Simulation summary

At the HSEsol level, a two-dimensional structure of germanium(II) iodide shows an E_vac − E_VBM of 6.58 eV. According to rev-vdW-DF2, a two-dimensional structure of 2H-tungsten disulphide (4 layers) has an E_vac − E_VBM of 5.38 eV. In experiments on WS2 (R3m), the ionisation energy is 5.74 eV (film, 1 layer). At the PBEsol+D3(BJ) level, a sheet of InAlS3 (space group Cm) (2 layers) (remark: doubtful) shows an E_vac − E_VBM of 6.49 eV. According to RPBE, a (110) thin film of cadmium(II) telluride (about 14 Å thick) has an E_vac − E_VBM of 5.15 eV. At the PBE0@PBE level, a sheet of BiSbS3 (space group R3m) (1 layer) (remark: doubtful) shows an E_vac − E_VBM of 6.73 eV. According to r²SCAN, a (11-20) slab of GaInP2 (space group P3m1) (8.0 Å film) has an E_vac − E_VBM of 5.67 eV. At the rSCAN level, a (010) slab of hafnium orthosilicate (space group Cmmm) (16.4 Å film) shows an E_vac − E_VBM of 7.38 eV. According to PBEsol, the (101) surface of reidite (ZrSiO4) (space group I41/a) (12.9 Å film) has an E_vac − E_VBM of 5.88 eV. According to LDA, the (100) surface of monoclinic GaAlO3 (space group C2/m) (11.5 Å film) has an E_vac − E_VBM of 7.06 eV. According to LDA, a two-dimensional structure of bismuth(III) telluride (space group R-3m) (1 layer) has an E_vac − E_VBM of 5.59 eV. Experimentally, Bi2Te3 (R-3m) has an ionisation energy of 5.3 eV (photoemission threshold). According to LDA, the (001) surface of rutile SnO2 (space group P42/mnm) (4.8 Å film) has an E_vac − E_VBM of 6.36 eV. In the lab, SnO2 (rutile, P42/mnm) shows an ionisation energy of 8.5 eV. At the HSE06+D3(BJ) level, a (100) slab of Lu4S5O (space group C2) (4.9 Å film) shows an E_vac − E_VBM of 5.97 eV.